Relaxed structures from a DFT study of Li on B's site in BN (F-43m)

They can include metastable forms and reference structures, such as a clean host or a free molecule. Learned potentials proposed many of the starting structures, and made any amorphous part.

A periodic cell (B63LiN64, net moment 2 μB), relaxed in HSE06 with forces of up to 0.13 eV/Å left:
128
Lattice="-7.2194 0 7.2194 0 7.2194 7.2194 -7.2194 7.2194 0" pbc="T T T"
B -1.822 0.008 1.816
B -3.608 5.412 1.805
B -5.397 7.21 1.816
N -2.707 2.707 2.705
N -4.512 4.511 2.705
N -6.316 6.315 2.704
N -8.122 8.123 2.704
B -3.616 0.004 3.614
B -1.808 1.808 3.613
B -7.216 3.602 3.615
B -3.609 3.609 3.61
B -0.004 3.616 3.615
B -5.41 5.411 3.612
B -7.22 7.219 3.607
B -3.603 7.214 3.614
B -5.412 9.027 3.614
N -4.513 2.707 4.511
N -6.316 4.513 4.51
N -2.707 4.512 4.511
N -8.121 6.316 4.508
N -4.512 6.316 4.511
N -9.926 8.121 4.511
N -6.317 8.121 4.507
N -8.122 9.925 4.511
B -3.612 1.803 5.413
B -5.417 3.607 5.413
B -1.804 3.61 5.413
B -7.22 5.413 5.415
B -3.607 5.415 5.414
B -9.025 7.217 5.415
B -5.414 7.22 5.415
B -7.218 9.024 5.415
N -6.319 2.708 6.317
N -8.121 4.511 6.316
N -4.514 4.513 6.313
N -9.927 6.317 6.315
N -6.317 6.317 6.314
N -2.707 6.319 6.317
N -11.732 8.12 6.318
N -8.122 8.121 6.314
N -4.512 8.121 6.315
N -9.925 9.923 6.313
N -6.317 9.926 6.315
N -8.12 11.729 6.317
B -5.402 1.819 7.208
B -7.22 3.608 7.221
B -3.609 3.609 7.204
B -9.024 5.414 7.22
B -5.416 5.415 7.22
B -1.817 5.401 7.208
B -10.831 7.218 7.22
B -7.219 7.219 7.22
B -3.608 7.22 7.221
B -9.023 9.022 7.22
B -5.414 9.024 7.22
B -7.218 10.829 7.22
N -8.123 2.711 8.12
N -9.927 4.513 8.119
N -6.316 4.513 8.122
N -11.729 6.315 8.119
N -8.121 6.317 8.12
N -4.512 6.315 8.121
N -9.926 8.123 8.121
N -6.317 8.12 8.12
N -2.709 8.122 8.119
N -11.714 9.943 8.127
N -8.123 9.926 8.121
N -4.512 9.925 8.119
N -9.943 11.714 8.126
N -6.316 11.727 8.12
N -13.402 8.257 8.258
N -8.255 13.401 8.257
B -7.225 1.825 9.036
B -9.026 3.613 9.024
B -5.413 3.615 9.027
B -7.22 5.416 9.027
B -3.615 5.413 9.027
B -9.023 7.219 9.026
B -5.415 7.219 9.026
B -10.823 9.025 9.027
B -7.219 9.022 9.026
B -3.612 9.025 9.024
B -9.025 10.823 9.027
B -5.413 10.825 9.024
B -7.213 12.614 9.036
N -8.122 4.513 9.925
N -9.925 6.316 9.925
N -6.316 6.316 9.926
N -11.716 8.125 9.939
N -8.122 8.122 9.925
N -4.514 8.122 9.925
N -13.533 9.943 9.941
N -9.927 9.926 9.923
N -6.316 9.924 9.925
N -11.731 11.73 9.922
N -8.124 11.714 9.94
N -9.942 13.531 9.94
B -9.02 5.418 10.834
B -7.22 7.219 10.836
B -9.026 9.025 10.828
B -5.418 9.02 10.835
B -10.829 10.828 10.829
B -12.632 12.631 10.827
B -9.026 12.63 10.833
N -8.118 6.319 11.733
N -9.942 8.126 11.715
N -6.32 8.117 11.733
N -11.733 9.926 11.727
N -8.126 9.942 11.714
N -13.532 11.715 11.715
N -9.926 11.732 11.726
N -11.716 13.531 11.715
B -9.021 7.24 12.636
B -10.831 9.027 12.632
B -7.242 9.023 12.635
B -12.63 10.827 12.632
B -9.028 10.831 12.632
B -14.416 12.634 12.636
B -10.827 12.629 12.632
B -12.636 14.417 12.636
N -8.227 8.229 13.448
N -13.431 13.428 13.448
N -9.946 9.945 13.532
N -11.712 11.712 13.533
Li -7.218 7.221 14.415
B -9.033 9.034 14.412
B -10.829 10.828 14.433
B -12.626 12.623 14.413

A periodic cell (B63LiN64, charge -2), relaxed in HSE06:
128
Lattice="-7.2194 0 7.2194 0 7.2194 7.2194 -7.2194 7.2194 0" pbc="T T T"
Li -7.219 7.22 0.005
N -2.706 2.705 2.704
N -4.513 4.513 2.705
N -6.32 6.319 2.707
N -8.118 8.118 2.706
B -3.609 3.609 3.609
B -5.421 5.421 3.604
B -7.219 7.219 3.599
B -9.017 9.017 3.604
N -4.513 2.706 4.512
N -6.317 4.512 4.512
N -2.706 4.513 4.512
N -8.122 6.316 4.513
N -4.512 6.316 4.512
N -9.926 8.121 4.512
N -6.316 8.122 4.512
N -8.122 9.925 4.511
B -5.421 3.603 5.421
B -7.221 5.411 5.413
B -3.604 5.42 5.422
B -9.026 7.217 5.413
B -5.412 7.22 5.413
B -10.835 9.017 5.421
B -7.217 9.026 5.413
B -9.018 10.834 5.422
N -6.319 2.707 6.319
N -8.122 4.513 6.316
N -4.513 4.512 6.316
N -9.926 6.316 6.316
N -6.318 6.317 6.317
N -2.708 6.319 6.319
N -11.73 8.119 6.319
N -8.121 8.121 6.316
N -4.513 8.121 6.315
N -9.926 9.925 6.317
N -6.316 9.925 6.316
N -8.12 11.73 6.319
B -7.219 3.598 7.22
B -9.026 5.412 7.218
B -5.412 5.412 7.222
B -10.84 7.219 7.22
B -7.219 7.219 7.22
B -3.599 7.218 7.22
B -9.026 9.026 7.222
B -5.412 9.026 7.218
B -10.829 10.828 7.229
B -7.22 10.84 7.22
B -12.641 9.016 7.252
B -9.017 12.641 7.252
N -8.118 2.707 8.117
N -9.926 4.512 8.12
N -6.316 4.513 8.122
N -11.731 6.32 8.118
N -8.121 6.317 8.121
N -4.513 6.315 8.122
N -9.926 8.123 8.122
N -6.317 8.121 8.12
N -2.708 8.117 8.117
N -11.713 9.944 8.122
N -8.123 9.925 8.122
N -4.513 9.926 8.121
N -9.945 11.712 8.122
N -6.321 11.73 8.118
N -13.436 8.221 8.219
N -8.221 13.437 8.219
B -9.017 3.603 9.017
B -10.835 5.421 9.018
B -7.217 5.412 9.027
B -9.026 7.221 9.027
B -5.412 7.217 9.027
B -12.642 7.251 9.016
B -14.405 9.015 9.016
B -10.831 9.028 9.03
B -7.221 9.026 9.027
B -3.604 9.016 9.018
B -12.63 10.826 9.029
B -9.028 10.831 9.029
B -5.421 10.835 9.018
B -10.827 12.629 9.029
B -7.252 12.642 9.016
B -9.016 14.405 9.016
N -8.121 4.512 9.925
N -9.926 6.317 9.925
N -6.316 6.316 9.925
N -11.713 8.122 9.944
N -8.123 8.122 9.925
N -4.513 8.121 9.925
N -13.535 9.944 9.944
N -9.927 9.927 9.927
N -6.317 9.926 9.925
N -11.731 11.73 9.927
N -8.122 11.713 9.944
N -9.945 13.535 9.944
B -9.018 5.42 10.835
B -10.829 7.228 10.83
B -7.219 7.219 10.841
B -12.63 9.028 10.828
B -9.028 9.027 10.833
B -5.421 9.017 10.835
B -14.429 10.828 10.83
B -10.829 10.828 10.831
B -7.229 10.829 10.83
B -12.63 12.629 10.833
B -9.028 12.629 10.828
B -10.829 14.429 10.83
N -8.119 6.319 11.729
N -9.944 8.122 11.713
N -6.32 8.118 11.729
N -11.731 9.927 11.731
N -8.122 9.944 11.713
N -13.536 11.713 11.713
N -9.927 11.73 11.731
N -11.713 13.535 11.713
B -9.015 7.251 12.643
B -10.826 9.027 12.631
B -7.251 9.015 12.643
B -12.63 10.831 12.631
B -9.028 10.826 12.631
B -14.407 12.643 12.644
B -10.832 12.629 12.631
B -12.642 14.406 12.643
N -8.219 8.219 13.436
N -13.438 13.438 13.436
N -9.944 9.944 13.535
N -11.714 11.713 13.535
B -9.015 9.014 14.406
B -10.829 10.828 14.43
B -12.644 12.643 14.407

A periodic cell (B63LiN64, charge -1, net moment 1 μB), relaxed in HSE06 with forces of up to 0.19 eV/Å left:
128
Lattice="-7.2194 0 7.2194 0 7.2194 7.2194 -7.2194 7.2194 0" pbc="T T T"
B -0.01 1.815 1.818
B -1.805 3.607 1.802
B -3.612 5.413 1.802
B -5.405 7.208 1.817
N -2.707 2.706 2.705
N -4.513 4.511 2.705
N -6.317 6.316 2.709
N -8.122 8.121 2.709
B -3.61 3.609 3.61
B -5.416 5.413 3.61
B -7.22 7.218 3.607
B -3.606 7.218 3.614
B -9.025 9.022 3.61
B -5.413 9.025 3.616
B -7.219 10.832 3.614
N -4.513 2.706 4.511
N -6.317 4.511 4.511
N -2.706 4.513 4.513
N -8.123 6.315 4.511
N -4.511 6.315 4.513
N -9.927 8.121 4.511
N -6.317 8.121 4.512
N -8.123 9.927 4.512
B -5.417 3.607 5.414
B -7.22 5.411 5.414
B -3.6 5.42 5.422
B -9.027 7.217 5.414
B -5.412 7.219 5.416
B -10.831 9.02 5.414
B -7.219 9.026 5.416
B -9.018 10.838 5.421
N -6.319 2.707 6.315
N -8.123 4.51 6.315
N -4.511 4.511 6.315
N -9.928 6.315 6.315
N -6.317 6.315 6.316
N -2.703 6.321 6.32
N -11.732 8.119 6.315
N -8.123 8.12 6.316
N -4.513 8.121 6.315
N -9.927 9.926 6.315
N -6.317 9.924 6.315
N -8.117 11.734 6.32
B -5.411 1.808 7.204
B -7.22 3.603 7.22
B -3.607 3.612 7.217
B -9.027 5.411 7.219
B -5.412 5.413 7.221
B -10.835 7.218 7.219
B -7.22 7.218 7.22
B -3.601 7.219 7.221
Li -0.016 7.199 7.19
B -9.024 9.026 7.221
B -5.413 9.024 7.219
B -7.219 10.837 7.221
B -9.011 12.646 7.243
N -8.121 2.707 8.12
N -9.927 4.511 8.12
N -6.317 4.511 8.121
N -11.731 6.317 8.119
N -8.122 6.316 8.12
N -4.513 6.314 8.121
N -9.927 8.121 8.12
N -6.318 8.12 8.119
N -2.708 8.117 8.118
N -11.723 9.935 8.125
N -8.124 9.924 8.121
N -4.513 9.925 8.12
N -9.943 11.714 8.125
N -6.321 11.729 8.118
N -8.211 13.446 8.233
N -13.412 8.247 8.253
B -5.415 3.614 9.027
B -7.219 5.414 9.027
B -9.024 7.218 9.027
B -5.413 7.218 9.026
B -10.824 9.024 9.027
B -7.22 9.024 9.026
B -3.607 9.017 9.018
B -9.027 10.827 9.028
B -5.421 10.831 9.018
B -10.83 12.63 9.028
B -7.25 12.63 9.023
B -9.026 14.408 9.023
N -8.123 4.512 9.926
N -9.926 6.315 9.926
N -6.317 6.314 9.923
N -11.72 8.123 9.938
N -8.124 8.121 9.923
N -4.513 8.12 9.924
N -13.535 9.938 9.938
N -9.93 9.924 9.923
N -6.318 9.925 9.924
N -11.733 11.727 9.923
N -8.124 11.711 9.943
N -9.946 13.533 9.943
B -9.017 5.42 10.838
B -7.219 7.219 10.837
B -9.028 9.025 10.829
B -5.421 9.017 10.832
B -10.83 10.827 10.829
B -7.229 10.826 10.828
B -12.632 12.629 10.829
B -9.03 12.628 10.829
B -10.831 14.429 10.828
N -8.117 6.321 11.731
N -9.945 8.123 11.712
N -6.32 8.117 11.726
N -11.733 9.924 11.727
N -8.124 9.943 11.71
N -13.535 11.712 11.711
N -9.928 11.729 11.728
N -11.714 13.533 11.71
B -9.013 7.249 12.643
B -10.829 9.026 12.631
B -7.255 9.018 12.631
B -12.632 10.828 12.631
B -9.029 10.826 12.629
B -14.406 12.643 12.642
B -10.831 12.628 12.629
B -12.64 14.401 12.631
N -8.213 8.227 13.441
N -13.431 13.442 13.44
N -9.946 9.943 13.533
N -11.714 11.711 13.532
B -9.024 9.017 14.404
B -10.831 10.826 14.429
B -12.64 12.633 14.403

A periodic cell (B63LiN64, charge +2, net moment 2 μB), relaxed in HSE06 with forces of up to 0.15 eV/Å left:
128
Lattice="-7.2194 0 7.2194 0 7.2194 7.2194 -7.2194 7.2194 0" pbc="T T T"
B -1.833 1.832 0.013
B -3.609 3.609 0.009
B -5.386 5.386 0.013
B -3.612 1.808 1.809
B -5.412 3.606 1.81
B -1.807 3.611 1.81
B -7.219 5.407 1.814
B -3.606 5.411 1.809
B -9.03 7.22 1.813
B -5.409 7.218 1.814
B -7.22 9.03 1.815
N -2.707 2.707 2.71
N -4.512 4.512 2.709
N -6.316 6.316 2.715
N -8.122 8.121 2.716
B -3.606 0.012 3.609
B -5.409 1.809 3.605
B -1.807 1.808 3.612
B -7.208 3.613 3.609
B -3.611 3.609 3.609
B -0.011 3.605 3.609
B -9.024 5.414 3.613
B -5.412 5.41 3.613
B -1.81 5.409 3.606
B -7.219 7.218 3.609
B -3.614 7.207 3.609
B -5.415 9.024 3.613
N -4.511 2.706 4.514
N -6.316 4.511 4.517
N -2.708 4.511 4.513
N -8.122 6.317 4.516
N -4.512 6.315 4.516
N -9.926 8.123 4.516
N -6.317 8.121 4.516
N -8.123 9.926 4.517
B -5.386 0.016 5.389
B -7.204 1.834 5.389
B -3.607 1.808 5.411
B -9.028 3.62 5.415
B -5.41 3.612 5.411
B -1.809 3.607 5.411
B -10.818 5.41 5.415
B -7.219 5.416 5.416
B -3.613 5.409 5.411
B -0.015 5.385 5.389
B -9.023 7.22 5.416
B -5.415 7.218 5.415
B -1.833 7.202 5.39
B -7.219 9.023 5.416
B -3.62 9.027 5.414
B -5.411 10.817 5.414
N -6.319 2.708 6.32
N -8.122 4.512 6.321
N -4.512 4.511 6.319
N -9.927 6.316 6.321
N -6.317 6.317 6.32
N -2.708 6.318 6.319
N -11.731 8.119 6.319
N -8.122 8.122 6.32
N -4.512 8.121 6.321
N -9.926 9.925 6.318
N -6.317 9.926 6.322
N -8.119 11.73 6.319
B -5.413 1.806 7.208
B -7.221 3.613 7.222
B -3.609 3.609 7.2
B -9.024 5.414 7.222
B -5.415 5.416 7.219
B -1.806 5.412 7.209
B -10.826 7.217 7.222
B -7.22 7.219 7.219
B -3.613 7.22 7.222
B -9.023 9.022 7.219
B -5.414 9.024 7.222
B -7.218 10.825 7.222
N -8.121 2.706 8.124
N -9.927 4.51 8.127
N -6.316 4.511 8.125
N -11.733 6.316 8.125
N -8.122 6.316 8.124
N -4.511 6.317 8.126
N -9.928 8.121 8.125
N -6.317 8.122 8.124
N -2.707 8.121 8.124
N -11.72 9.938 8.136
N -8.122 9.926 8.125
N -4.511 9.928 8.127
N -9.938 11.719 8.136
N -6.316 11.732 8.124
N -13.431 8.228 8.241
N -8.227 13.43 8.24
B -5.417 3.613 9.025
B -7.222 5.414 9.023
B -3.613 5.417 9.025
B -9.024 7.216 9.023
B -5.415 7.222 9.024
B -10.825 9.021 9.024
B -7.217 9.023 9.024
B -9.021 10.824 9.024
N -8.123 4.511 9.931
N -9.927 6.316 9.931
N -6.315 6.315 9.929
N -11.716 8.126 9.948
N -8.123 8.121 9.93
N -4.511 8.122 9.93
N -13.532 9.942 9.948
N -9.927 9.927 9.929
N -6.316 9.926 9.931
N -11.731 11.731 9.929
N -8.127 11.715 9.948
N -9.942 13.532 9.948
B -5.412 5.411 10.819
B -7.218 7.219 10.822
B -9.027 9.027 10.819
B -10.829 10.829 10.826
N -8.12 6.319 11.734
N -9.941 8.132 11.721
N -6.318 8.12 11.735
N -11.731 9.926 11.735
N -8.132 9.942 11.721
N -13.527 11.715 11.721
N -9.927 11.73 11.735
N -11.716 13.525 11.721
N -8.279 8.279 13.385
N -13.379 13.378 13.385
N -9.944 9.943 13.535
N -11.715 11.713 13.535
Li -7.219 7.219 14.34

A periodic cell (B63LiN64, charge +2, net moment 2 μB), relaxed in DD-RSH-CAM:
128
Lattice="-7.2194 0 7.2194 0 7.2194 7.2194 -7.2194 7.2194 0" pbc="T T T"
B -1.835 1.834 0.015
B -3.61 3.609 0.011
B -5.384 5.383 0.015
B -3.611 1.807 1.81
B -5.412 3.608 1.81
B -1.808 3.611 1.81
B -7.221 5.409 1.814
B -3.608 5.411 1.81
B -9.029 7.218 1.813
B -5.408 7.218 1.815
B -7.219 9.03 1.815
N -2.707 2.706 2.712
N -4.512 4.512 2.712
N -6.318 6.317 2.716
N -8.121 8.121 2.716
B -3.604 0.01 3.607
B -5.409 1.811 3.605
B -1.806 1.805 3.612
B -7.21 3.615 3.607
B -3.61 3.609 3.61
B -0.01 3.604 3.607
B -9.024 5.414 3.613
B -5.413 5.413 3.612
B -1.811 5.408 3.606
B -7.22 7.219 3.611
B -3.615 7.208 3.607
B -5.415 9.024 3.613
N -4.511 2.708 4.515
N -6.315 4.511 4.516
N -2.708 4.51 4.515
N -8.122 6.316 4.518
N -4.512 6.315 4.516
N -9.927 8.123 4.516
N -6.317 8.121 4.518
N -8.124 9.926 4.516
B -5.383 0.016 5.388
B -7.204 1.836 5.387
B -3.606 1.809 5.412
B -9.027 3.62 5.415
B -5.411 3.613 5.411
B -1.808 3.605 5.412
B -10.818 5.411 5.415
B -7.218 5.415 5.415
B -3.613 5.41 5.411
B -0.015 5.382 5.387
B -9.023 7.221 5.415
B -5.416 7.217 5.415
B -1.836 7.202 5.388
B -7.221 9.022 5.415
B -3.621 9.026 5.415
B -5.412 10.818 5.415
N -6.318 2.707 6.318
N -8.122 4.513 6.321
N -4.511 4.511 6.319
N -9.926 6.316 6.321
N -6.317 6.316 6.322
N -2.707 6.317 6.319
N -11.731 8.12 6.318
N -8.122 8.121 6.322
N -4.513 8.121 6.321
N -9.927 9.927 6.319
N -6.316 9.925 6.321
N -8.12 11.731 6.318
B -5.413 1.806 7.21
B -7.222 3.612 7.22
B -3.61 3.609 7.203
B -9.024 5.415 7.222
B -5.415 5.415 7.219
B -1.805 5.413 7.211
B -10.826 7.217 7.221
B -7.219 7.219 7.22
B -3.613 7.22 7.221
B -9.023 9.023 7.219
B -5.415 9.023 7.222
B -7.217 10.825 7.22
N -8.122 2.707 8.124
N -9.927 4.511 8.128
N -6.317 4.511 8.125
N -11.732 6.316 8.124
N -8.122 6.316 8.126
N -4.511 6.317 8.125
N -9.927 8.12 8.125
N -6.317 8.121 8.126
N -2.707 8.121 8.124
N -11.721 9.936 8.136
N -8.121 9.927 8.125
N -4.512 9.926 8.129
N -9.937 11.72 8.135
N -6.317 11.731 8.124
N -13.436 8.222 8.237
N -8.218 13.439 8.233
B -5.417 3.614 9.024
B -7.221 5.414 9.024
B -3.614 5.416 9.024
B -9.024 7.217 9.024
B -5.414 7.221 9.024
B -10.824 9.021 9.024
B -7.217 9.024 9.024
B -9.021 10.825 9.024
N -8.124 4.511 9.93
N -9.928 6.314 9.93
N -6.317 6.317 9.93
N -11.717 8.125 9.947
N -8.121 8.121 9.93
N -4.511 8.123 9.931
N -13.533 9.941 9.947
N -9.927 9.926 9.93
N -6.315 9.927 9.93
N -11.731 11.73 9.93
N -8.125 11.716 9.947
N -9.941 13.532 9.947
B -5.413 5.412 10.819
B -7.219 7.219 10.824
B -9.026 9.025 10.819
B -10.829 10.829 10.826
N -8.122 6.316 11.735
N -9.942 8.129 11.721
N -6.317 8.121 11.735
N -11.731 9.926 11.736
N -8.129 9.941 11.72
N -13.529 11.715 11.72
N -9.927 11.73 11.736
N -11.717 13.528 11.721
N -8.279 8.279 13.387
N -13.379 13.378 13.387
N -9.944 9.944 13.538
N -11.714 11.713 13.538
Li -7.217 7.221 14.327

A periodic cell (B63LiN64, charge +2), relaxed in DD-RSH-CAM:
128
Lattice="-7.2194 0 7.2194 0 7.2194 7.2194 -7.2194 7.2194 0" pbc="T T T"
B -1.837 1.838 0.02
B -3.61 3.609 0.015
B -5.383 5.381 0.02
B -1.827 0.02 1.831
B -3.615 1.811 1.813
B -0.017 1.831 1.833
B -5.408 3.602 1.813
B -1.811 3.616 1.813
B -7.202 5.388 1.833
B -3.604 5.407 1.813
B -5.392 7.198 1.831
N -2.708 2.708 2.708
N -4.511 4.51 2.708
N -6.316 6.316 2.71
N -8.122 8.122 2.71
B -3.608 0.017 3.61
B -5.408 1.811 3.605
B -1.812 1.811 3.618
B -7.205 3.611 3.61
B -3.61 3.609 3.61
B -0.014 3.607 3.61
B -9.024 5.414 3.623
B -5.408 5.407 3.618
B -1.811 5.407 3.605
B -7.219 7.219 3.621
B -3.611 7.202 3.61
B -5.415 9.024 3.623
N -4.511 2.708 4.511
N -6.315 4.512 4.513
N -2.708 4.51 4.511
N -8.122 6.316 4.513
N -4.511 6.314 4.513
N -9.927 8.123 4.513
N -6.317 8.121 4.512
N -8.124 9.925 4.513
B -5.385 0.022 5.386
B -7.204 1.839 5.382
B -3.605 1.811 5.409
B -9.026 3.623 5.416
B -5.408 3.615 5.409
B -1.811 3.603 5.409
B -10.817 5.412 5.417
B -7.217 5.417 5.42
B -3.615 5.407 5.409
B -0.015 5.379 5.383
B -9.022 7.22 5.419
B -5.417 7.217 5.42
B -1.834 7.196 5.386
B -7.221 9.021 5.419
B -3.622 9.025 5.417
B -5.413 10.815 5.416
N -6.319 2.708 6.316
N -8.122 4.512 6.317
N -4.512 4.512 6.315
N -9.928 6.317 6.317
N -6.316 6.316 6.317
N -2.706 6.317 6.316
N -11.733 8.121 6.316
N -8.122 8.121 6.317
N -4.511 8.121 6.317
N -9.927 9.926 6.315
N -6.317 9.926 6.317
N -8.12 11.729 6.316
B -5.394 1.827 7.195
B -7.221 3.619 7.222
B -3.61 3.609 7.2
B -9.022 5.417 7.224
B -5.417 5.417 7.22
B -1.825 5.392 7.195
B -10.821 7.218 7.223
B -7.219 7.219 7.222
B -3.618 7.22 7.223
B -9.022 9.021 7.22
B -5.417 9.021 7.224
B -7.218 10.818 7.222
N -8.122 2.709 8.122
N -9.927 4.512 8.123
N -6.317 4.512 8.121
N -11.732 6.315 8.121
N -8.122 6.316 8.122
N -4.512 6.317 8.121
N -9.927 8.121 8.121
N -6.316 8.121 8.122
N -2.707 8.122 8.121
N -11.72 9.938 8.132
N -8.121 9.926 8.121
N -4.512 9.925 8.123
N -9.937 11.719 8.132
N -6.317 11.729 8.122
N -13.403 8.257 8.264
N -8.255 13.4 8.264
B -5.417 3.62 9.027
B -7.222 5.417 9.024
B -3.62 5.416 9.026
B -9.022 7.216 9.024
B -5.417 7.221 9.024
B -10.819 9.021 9.026
B -7.217 9.021 9.024
B -9.022 10.818 9.027
N -8.123 4.512 9.927
N -9.926 6.314 9.927
N -6.317 6.317 9.927
N -11.718 8.128 9.941
N -8.121 8.121 9.926
N -4.513 8.123 9.927
N -13.53 9.94 9.941
N -9.927 9.926 9.926
N -6.315 9.925 9.927
N -11.731 11.731 9.926
N -8.127 11.717 9.941
N -9.94 13.529 9.941
B -5.415 5.413 10.818
B -7.219 7.219 10.821
B -9.024 9.025 10.818
B -10.829 10.829 10.829
N -8.12 6.316 11.732
N -9.939 8.13 11.718
N -6.319 8.121 11.732
N -11.73 9.926 11.731
N -8.129 9.944 11.714
N -13.529 11.713 11.715
N -9.927 11.731 11.731
N -11.719 13.527 11.718
N -8.275 8.278 13.386
N -13.383 13.378 13.386
N -9.942 9.943 13.531
N -11.716 11.714 13.531
Li -7.219 7.219 14.37

A periodic cell (B63LiN64, charge +1, net moment 3 μB), relaxed in DD-RSH-CAM:
128
Lattice="-7.2194 0 7.2194 0 7.2194 7.2194 -7.2194 7.2194 0" pbc="T T T"
B -1.834 1.834 0.016
B -3.61 3.609 0.013
B -5.385 5.385 0.016
B -3.611 1.807 1.811
B -5.411 3.608 1.811
B -1.808 3.61 1.811
B -7.22 5.408 1.82
B -3.608 5.412 1.811
B -9.03 7.218 1.82
B -5.409 7.22 1.82
B -7.218 9.03 1.82
N -2.708 2.707 2.709
N -4.511 4.511 2.709
N -6.317 6.317 2.712
N -8.122 8.121 2.712
B -3.604 0.009 3.608
B -5.409 1.811 3.607
B -7.21 3.615 3.609
B -3.61 3.609 3.612
B -0.009 3.603 3.608
B -9.023 5.414 3.617
B -5.413 5.413 3.614
B -1.81 5.408 3.607
B -7.219 7.219 3.615
B -3.615 7.209 3.609
B -9.025 9.025 3.614
B -5.415 9.023 3.617
N -4.511 2.707 4.512
N -6.315 4.512 4.513
N -2.708 4.511 4.512
N -8.122 6.317 4.515
N -4.511 6.315 4.514
N -9.927 8.123 4.513
N -6.317 8.121 4.515
N -8.124 9.926 4.513
B -5.384 0.014 5.392
B -7.206 1.836 5.39
B -3.605 1.808 5.414
B -9.027 3.62 5.417
B -5.411 3.613 5.413
B -1.808 3.605 5.414
B -10.819 5.411 5.417
B -7.218 5.415 5.418
B -3.614 5.41 5.414
B -0.013 5.383 5.39
B -9.022 7.22 5.418
B -5.416 7.217 5.418
B -1.835 7.204 5.392
B -7.221 9.022 5.418
B -3.62 9.027 5.417
B -5.411 10.818 5.417
N -6.318 2.707 6.316
N -8.123 4.513 6.318
N -4.513 4.511 6.316
N -9.926 6.316 6.318
N -6.318 6.317 6.318
N -2.707 6.318 6.316
N -11.731 8.12 6.317
N -8.121 8.121 6.318
N -4.512 8.122 6.318
N -9.926 9.926 6.316
N -6.316 9.925 6.318
N -8.12 11.731 6.316
B -5.41 1.809 7.219
B -7.222 3.612 7.222
B -3.609 3.609 7.212
B -9.024 5.415 7.225
B -5.416 5.415 7.221
B -1.81 5.409 7.219
B -10.826 7.217 7.223
B -7.219 7.219 7.223
B -3.613 7.221 7.223
B -9.022 9.022 7.221
B -5.415 9.023 7.224
B -7.217 10.826 7.222
N -8.123 2.707 8.122
N -9.927 4.511 8.126
N -6.318 4.511 8.122
N -11.732 6.316 8.122
N -8.122 6.315 8.123
N -4.512 6.317 8.122
N -9.927 8.12 8.122
N -6.316 8.122 8.123
N -2.707 8.122 8.122
N -11.721 9.937 8.129
N -8.12 9.927 8.122
N -4.512 9.927 8.126
N -9.937 11.72 8.129
N -6.316 11.73 8.121
N -13.438 8.22 8.232
N -8.22 13.437 8.232
B -5.416 3.613 9.028
B -7.221 5.414 9.025
B -3.614 5.416 9.028
B -9.024 7.217 9.025
B -5.415 7.221 9.025
B -10.825 9.022 9.028
B -7.218 9.023 9.026
B -9.022 10.824 9.028
N -8.124 4.511 9.927
N -9.926 6.314 9.928
N -6.317 6.317 9.928
N -11.718 8.123 9.942
N -8.122 8.12 9.928
N -4.512 8.124 9.928
N -13.535 9.94 9.942
N -9.926 9.926 9.927
N -6.315 9.927 9.927
N -11.731 11.731 9.927
N -8.123 11.717 9.942
N -9.94 13.534 9.942
B -5.412 5.412 10.821
B -7.219 7.219 10.827
B -9.027 9.026 10.821
B -10.829 10.828 10.831
N -8.122 6.316 11.734
N -9.942 8.128 11.717
N -6.317 8.121 11.734
N -11.731 9.926 11.732
N -8.128 9.942 11.716
N -13.53 11.715 11.716
N -9.927 11.731 11.732
N -11.716 13.529 11.717
N -8.276 8.276 13.387
N -13.382 13.381 13.387
N -9.944 9.944 13.535
N -11.714 11.713 13.535
Li -7.219 7.219 14.34
